Computed values

r2SCAN+U predicts that cesium nickel fluoride (CsNiF4) (space group I4_1/a) has an E_form of -2.24 eV per atom.

r2SCAN meta-GGA predicts that CoGeAs (space group Pmn21) has a cell volume per atom of 15.0 Å^3/atom.

r2SCAN meta-GGA predicts that barium silver antimonide (BaAgSb) (space group P6_3/mmc) has a net magnetization of 0.00 Bohr magnetons per atom.

r2SCAN+U gives manganese tin oxide (MnSnO4) (space group I4_1md) a ρ of 6.15 g cm⁻³ and an energy above the convex hull of competing phases of 59 meV per atom.

r2SCAN meta-GGA predicts that Be2B2O5 (space group I-42m) has a modulus of elasticity in shear of 29 GPa and an elastic modulus (E) of 81 GPa.

r2SCAN meta-GGA predicts that matlockite-type SrBrF has an E_form of -3.40 eV per atom.

HSE06 hybrid DFT gives stolzite (PbWO4) a Heyd–Scuseria–Ernzerhof (HSE06) energy gap Eg of 4.43 eV. In experiments on it, the optical gap is 4.3 eV (exciton peak from polarized reflectivity).

HSE06 hybrid DFT gives LiBaTeF (space group P4/nmm) a calculated smallest direct band-gap energy Eg,dir of 3.37 eV, a ρ of 4.88 g cm⁻³ and an energy above the convex hull of competing phases of 56 meV per atom.

r2SCAN+D4 predicts that bismuth oxide (BiO2) (space group I4_1/a) has an E_form of -1.09 eV per atom.

r2SCAN meta-GGA gives the Ca-Gd-In compound CaGdIn2 (space group P4/mmm) a cell volume per atom of 27.7 Å^3/atom.

r2SCAN+U predicts that beryllium manganese oxide (Be2MnO4) (space group Cmmm) has a modulus of elasticity in shear of 149 GPa and an elastic modulus (E) of 368 GPa.

HSE06 hybrid DFT gives NiMn(BO3)2 (space group R-3) a calculated smallest direct band-gap energy Eg,dir of 3.39 eV.